| Formula | Symmetry | System | Theory | Remark | Result | lab value |
|---|---|---|---|---|---|---|
| N2O6Sr4TaV | Amm2, no. 38 | - | hybrid DFT (HSE06) | - | average volume per atom 14 Å3/atom | - |
| Mg2PbSe2SnTe2 | P3m1, no. 156 | -3% biaxial strain parallel to (0001) | SCAN | - | electron effective mass 0.42 m0 | - |
| BaMgZn2 | R3m | +2% uniaxial strain along [0001] | DFT (PBEsol) | - | electronic density of states near the Fermi level (within about 0.2 eV) 0.750 states/eV per atom; mean carrier speed at the Fermi energy 3.991 10⁵ m/s; ΔE vs. the undeformed cell 1.270 meV/atom; axial stress under uniaxial loading (tensile positive) 0.752 GPa | - |
| C2CuRb | P42/mmc, no. 131 | - | hybrid DFT (HSE06) | - | theoretical energy band gap 3.3 eV | - |
| C6H14N4O4Te2 | P-1 | - | rVV10 | - | average volume per atom 12 Å3/atom | - |
| CuCdAlSe3 | Cm | - | DFT (r2SCAN) | - | avg. NN distance at the Se site (4 neighbors) 2.499 Å | - |
| NaLiSnF6 | P312 | - | PET-OMat-S (machine-learned potential) | - | elastic stiffness constant C44 29.52 GPa; Poisson's ratio (Hill) 0.269; longitudinal wave velocity of the polycrystalline aggregate 4.698 km/s; S-wave velocity of the polycrystalline material 2.640 km/s; θD^el 373.8 K | - |
| Cd2SSe3Te2Zn4 | Cm, no. 8 | -1% biaxial strain parallel to (001) | DFT (r2SCAN) | - | ΔE vs. the undeformed cell 1.994 meV/atom; mean in-plane stress σ∥ (positive = tensile) -1.112 GPa | - |
| stillwellite-type BO5PPb | - | +2.4% biaxial strain parallel to (10-10) | DFT (PBEsol) | - | average volume per atom 12 Å3/atom | unstrained BO5PPb (P3121): volume 11.55 Å³/atom (diffraction) |
| Zr2IrCo | R-3m | - | DFT (r2SCAN) | - | electronic density of states near the Fermi level (within about 0.4 eV) 0.501 states/eV per atom; GH 61.32 GPa; VRH Young's modulus 164.2 GPa; elastic stiffness constant C11 254.3 GPa; elastic stiffness constant C12 129.6 GPa; elastic stiffness constant C13 125.3 GPa | - |
| Al2GaO6Sc | P-3m1, no. 164 | - | DFT (PBEsol) | - | static dielectric constant ε0 15 | - |
| Mg2MoO4 | C2/c | - | PET-OMat-S+D3(BJ) (machine-learned potential) | - | lowest Γ-point phonon frequency excluding acoustic modes (imaginary reported as negative) 140.8 cm-1 | - |
| AgAsSr | Immm, no. 71 | - | rSCAN | doubtful: it includes the strain energy of another functional's geometry | relative energy vs. the P-6m2 polymorph 105.7 meV/atom | - |
| FeNi9Ti2 | P4/mmm, no. 123 | - | DFT (PBEsol) | - | enthalpy of formation -0.4 eV/atom | - |
| Br4CdNa2 | Cmmm, no. 65 | uniaxially strained by -1.5% along [001] | DFT (r2SCAN) | - | average volume per atom 29 Å3/atom | - |
| HfNb6C2N5 | Imm2 | - | PET-MAD-S 1.6 (machine-learned potential) | - | average volume per atom 11 Å3/atom | - |